FeO2 (space group P42nm), +1.6% uniaxial strain along [100]; GGA-PBEsol; volume per atom 8.7 Å^3/atom; vs expt.: unstrained FeO2 (P1): volume = 14.21 Å³/atom (diffraction)
ordered Mg<sub>0.25</sub>Cd<sub>0.5</sub>Hg<sub>0.25</sub>Se (space group I-42m); OFR2; conduction-band effective mass 0.09 m₀
Ge1 Mg1 V1 (space group P4/nmm), P = 4 GPa; GGA-PBEsol; volume per atom 15.8 Å^3/atom
Ag1 Cd1 (space group P4/nmm); HSE (remark: doubtful: it includes the strain energy of another functional's geometry); ΔH<sub>f</sub> -0.05 eV/atom; vs expt.: Ag1 Cd1 (Pm-3m): formation enthalpy = -10.9 kJ/mol (298 K)
Hf1 In2 Mg1 O6 (space group R3); GGA-PBEsol; conduction-band effective mass 0.31 m₀
ScAgIn2 (space group Fm-3m); HSE03; compression modulus 65 GPa
Sr2WO5 (space group C2/c), +2.4% biaxial strain in the (001) plane; PET-OMAD-S (machine-learned potential); volume per atom 15.1 Å^3/atom
Ag1 Cu1 (space group I4<sub>1</sub>/amd); PBEsol+D3(BJ); average DOS within approximately ±0.2 eV of the Fermi level 0.287 states/eV per atom; mean carrier speed at the Fermi energy 11.38 10⁵ m/s
Cr4 Ru1 (space group I4/m), +2% (001) biaxial strain, out-of-plane dimension fixed; GGA-PBEsol (remark: without LO-TO splitting); ω<sub>max</sub>(Γ) 282 cm^-1
ordered TiS<sub>1.25</sub>Te<sub>0.75</sub> (space group P3m1); MS1; average DOS within approximately ±0.4 eV of the Fermi level 0.429 states/eV per atom
Nb6MoW5 (space group Imm2); PET-MAD-S 1.6 (machine-learned potential); compression modulus 168 GPa
ordered In<sub>0.2</sub>Ga<sub>0.8</sub>P<sub>0.4</sub>Sb<sub>0.6</sub> (space group R3m), lattice fixed to that of InGa<sub>4</sub>P<sub>2</sub>As<sub>3</sub>; GGA-PBEsol; average DOS within approximately ±0.2 eV of the Fermi level 0.028 states/eV per atom
Pb1 Se1 Sn1 Te1 (space group P2<sub>1</sub>/m); PET-OMat-S (machine-learned potential) (remark: without LO-TO splitting); ω<sub>max</sub>(Γ) 119 cm^-1
Cd1 H1 Sb1 Sr1 (space group P3m1); HSE; conduction-band effective mass 0.24 m₀
YScZnNi (space group F-43m); SevenNet-l3i5 (machine-learned potential); compression modulus 77 GPa
O2 Sc2 Se1 (space group P-3m1); rVV10; hole conductivity effective mass (directional harmonic mean) 0.490 m₀; Hill-averaged shear modulus G<sub>H</sub> 68.32 GPa; Young's modulus E in the Hill approximation 173.9 GPa; elastic stiffness constant C<sub>11</sub> 209.0 GPa; elastic stiffness constant C<sub>12</sub> 88.51 GPa
ordered AlP<sub>0.4</sub>Sb<sub>0.6</sub> (space group Imm2); GGA-PBEsol; volume per atom 25.3 Å^3/atom
Se1 Te2 Zr3 (space group R32); r2SCAN+rVV10; volume per atom 22.7 Å^3/atom
MnP-type PtGe (space group Pnma); HSE; average DOS within approximately ±0.4 eV of the Fermi level 0.219 states/eV per atom; maximum phonon frequency at Γ (simulation cell) 258.3 cm^-1
smithsonite (zinc(II) carbonate), P = 6 GPa; GGA-PBEsol; volume per atom 8.9 Å^3/atom; vs expt.: ZnCO3 (R-3c) at ambient pressure: volume = 9.39 Å³/atom (diffraction)
Pt6InGe (space group P4/mmm); HISS+SOC; average DOS within approximately ±0.2 eV of the Fermi level 0.331 states/eV per atom
CdIn4Sb4S (space group R3m); TM; ΔH<sub>f</sub> -0.11 eV/atom
CaTiGa (space group P4/nmm); GGA-PBEsol; volume per atom 22.4 Å^3/atom
K3Cu3P2 (space group R-3m), at 4 GPa; PBEsol+D3(BJ); theoretical direct band gap 1.113 eV
Al1 Cu1 Ru1 (space group Cmcm); HSE; theoretical E<sub>g</sub> 0.00 eV
Mn2 Nb3 Pd1 (space group P4/mmm); BLYP; average DOS within approximately ±0.2 eV of the Fermi level 0.639 states/eV per atom
Hf1 Mo3 Nb1 (space group R3m); MACE-MPA-0 (machine-learned potential); compression modulus 244 GPa
ordered Al<sub>0.5</sub>Ga<sub>0.5</sub>N (space group P-4m2), m/n superlattice, m = 4, n = 4; r²SCAN; volume per atom 10.9 Å^3/atom
LaBiAl2O6 (space group R3), +2% biaxial strain in the (0001) plane; r²SCAN; volume per atom 11.3 Å^3/atom
Au1 N1 Sr2 (space group R-3m); GGA-PBEsol (remark: without LO-TO splitting); ω<sub>max</sub>(Γ) 365 cm^-1
In<sub>4</sub>Se<sub>3</sub> (tetraindium triselenide) (space group R-3m); HSE; theoretical E<sub>g</sub> 0.00 eV; vs expt.: In4Se3 (orthorhombic, Pnnm): band gap = 0.64 eV (direct)
F2 Ni1 O2 (space group P-1), uniaxial [010] strain of -1.2%; rVV10; strain energy 0.370 meV atom⁻¹; uniaxial stress σ (positive in tension) -0.865 GPa